K4S4Sn (space group P-43m) by DFT-PBE -> calculated band gap 1.64 eV
BST50 (space group Pmm2), [100] axis strained uniaxially by +0.75% by DFT-PBEsol -> electron effective mass 0.58 electron masses
Mg2LaCu9 (space group P63/mmc) by PBE+D4 (remark: doubtful: it includes the strain energy of another functional's geometry) -> formation energy -0.06 eV per atom
ZrSe2, sheet by hybrid DFT (HSE06) -> ionization energy 5.99 eV
AgY2Ge2 (space group P4/mbm) by PET-OMAD-S (machine-learned potential) -> volume 20.9 Å³ per atom
CHgPd3 (space group Pm-3m) by DFT-PBE (remark: without LO-TO splitting) -> highest zone-center phonon 323 cm⁻¹
rhombohedral potassium niobium oxide (space group R3m) by DFT-PBE -> bulk modulus 99 GPa; vs experimental value: KNbO3 (Amm2): bulk modulus = 142 GPa (high-pressure X-ray diffraction)
Cu2O2Pb (space group C2/c), shear strain of +6.75% between the [100] and [010] directions by DFT-PBE -> energy relative to the unstrained cell 3.332 meV/atom, shear stress 1.032 GPa
Al3IrNbRu4Ti (space group Amm2) by DFT (r2SCAN) -> volume 14.2 Å³ per atom
Al3As5Ga2 (space group R3m) by SevenNet-0 (machine-learned potential) (remark: without LO-TO splitting) -> highest zone-center phonon 308 cm⁻¹
CuCd2Zn5O8 (space group P3m1) by SevenNet-0 (machine-learned potential) -> volume 13.4 Å³ per atom
manganese(II) selenide (space group Pmc21), [100] axis strained uniaxially by -2% by DFT (LDA) -> largest spin moment on one atom 3.719 μB, energy relative to the unstrained cell 1.145 meV/atom, uniaxial stress, positive in tension -0.807 GPa
Ge3Si (space group P3m1), biaxially strained by +2.4% in the (0001) plane by rev-vdW-DF2 -> lowest optical phonon at the zone centre (negative if imaginary) 47.98 cm⁻¹
SrBiCuO3 (space group Cmcm) by SevenNet-l3i5 (machine-learned potential) (remark: without LO-TO splitting) -> highest zone-center phonon 425 cm⁻¹
K2Na2O5V2 (space group P21/c) by PBE+U -> volume 16.6 Å³ per atom
Al4Cu (space group Ccce) by DFT (LDA) (remark: without LO-TO splitting) -> highest zone-center phonon 344 cm⁻¹